Computed values

CdHgZn2Te4 (Cm) by PBE+D3(BJ) -> calculated bandgap energy 0.34 eV
K3TaO8 (I-42m) by DFT-LDA -> calculated bandgap energy 3.36 eV
cubic BaSnO3 (Pm-3m), -1% uniaxial strain along [001] by PBE0@PBE -> calculated bandgap energy 2.78 eV [experiment: unstrained BaSnO3 (perovskite, Pm-3m): band gap = 3.0 eV (approximate)]
SnSiC2 (R3m), +2.4% biaxial strain in the (0001) plane by PBE0@PBE -> calculated bandgap energy 2.49 eV
In4Al2P3Sb3 (P3m1), +2.25% uniaxial strain along [0001] by PBE0 -> calculated bandgap energy 0.73 eV
Sc2O3 (R-3), at 4 GPa by DFT (PBE) -> calculated bandgap energy 4.17 eV [experiment: Sc2O3 (Ia-3) at ambient pressure: band gap = 6.0 eV (approximate)]
Ba3SrTa2O9 (P-3m1), +2% biaxial strain in the (11-20) plane, other dimensions held by HSE06@PBE -> calculated bandgap energy 5.19 eV
In3GaTe2Se2 (F222), +2% uniaxial strain along [001] by DFT (PBEsol) -> calculated bandgap energy 0.00 eV
1T-HfSe2 (P-3m1) by HSE06 hybrid DFT -> calculated bandgap energy 0.93 eV [experiment: band gap = 1.1 eV]
Zr3NiSi4 (Pm) by DFT (PBEsol) -> calculated bandgap energy 0.00 eV
HfZrO4 (Pc), +1% uniaxial strain along [100], other dimensions held by PBE0@PBE -> calculated bandgap energy 6.43 eV
KLaHf2O6 (Amm2) by GW (G0W0 from PBEsol) -> calculated bandgap energy 5.59 eV